## hcp iridium [P6_3/mmc], biaxial ε∥ = -2%, (0001) plane
GFN1-xTB (tight binding) results
remark: without LO-TO splitting
highest zone-center phonon: 102 cm-1

## Hf2N3Ti2 [R3m]
MACE-MPA-0 (machine-learned potential) results
remark: without LO-TO splitting
highest zone-center phonon: 548 cm-1

## β-indium(II) selenide [P6_3/mmc], biaxial ε∥ = -1.5%, (0001) plane
PBE+D3(BJ) results
remark: without LO-TO splitting
highest zone-center phonon: 229 cm-1
measured: unstrained InSe (P63/mmc): highest zone-centre phonon = 226.7 cm⁻¹ (single crystal, Raman)

## Al3As2GaSb2 [Fmm2]
DFT-PBEsol results
remark: without LO-TO splitting
highest zone-center phonon: 344 cm-1